DFT results

1. rhombohedral boron nitride, sheet, 1 layer: HSE theoretical smallest direct gap 6.118 eV [experiment: BN (hexagonal (h-BN), P63/mmc): smallest direct gap 6.45 eV (film, doped, 300 K, photocurrent excitation spectroscopy)]